According to MACE-MPA-0 (machine-learned potential), Li4WO4 [I4/m, No. 87] (remark: doubtful: it relaxed to a cell whose proportions differ from the given one's by over 8%) has an average volume per atom of 11.5 A^3/atom.

At the PW91 level, Be [P6_3/mmc, No. 194] shows an average volume per atom of 7.9 A^3/atom. Experiment gives it a volume of 8.11 Å³/atom (diffraction).